Simulation summary

ordered In₀.₈Ga₀.₂P₀.₆As₀.₄ (#160), -1.5% uniaxial strain parallel to [112̄0] by N12 (remark: doubtful: the gap is so narrow that the bands may be crossed or inverted) => calculated minimum vertical band gap 0.108 eV
ordered Ga₀.₇₅Al₀.₂₅P₀.₂₅As₀.₇₅ (#25) by evGW@r2SCAN => calculated minimum vertical band gap 2.045 eV
InVO₄-III, -0.8% uniaxial strain parallel to [100] by DD-r2SCANH => calculated minimum vertical band gap 5.904 eV
Sc2InAlN4 (R3m) by B1WC => calculated minimum vertical band gap 2.750 eV
post-perovskite MgGeO₃ by r2SCAN50 => calculated minimum vertical band gap 8.374 eV; vs experimental value: MgGeO3 (Pbca): optical gap 5.68 eV (polycrystal, 295 K, diffuse reflectance)
AlSiTe₃ (#162), using the InSiTe₃ cell parameters by r2SCAN+SOC => calculated minimum vertical band gap 1.427 eV
BiSb3S4Te2 (Cm), +2% uniaxial strain along [010] by HSE06+D3(BJ) => calculated minimum vertical band gap 0.924 eV
NSe (C2/c), at 0.5 GPa by HSE06+D3(BJ) => calculated minimum vertical band gap 2.863 eV
B₅P₂As₂Sb (#160) by hybrid DFT (HSE06) => calculated minimum vertical band gap 2.439 eV
ordered Cs₀.₅Na₀.₅LiSnS₂ (#8) by DFT (r2SCAN) => calculated minimum vertical band gap 1.973 eV
KAuTe₂ (#127) by hybrid DFT (HSE06) => calculated minimum vertical band gap 1.652 eV, hole conductivity effective mass (directional harmonic mean) 0.856 mₑ
Na₃H₂At (#139), (001) biaxial strain, ε = -1% by hybrid DFT (HSE06) => calculated minimum vertical band gap 4.573 eV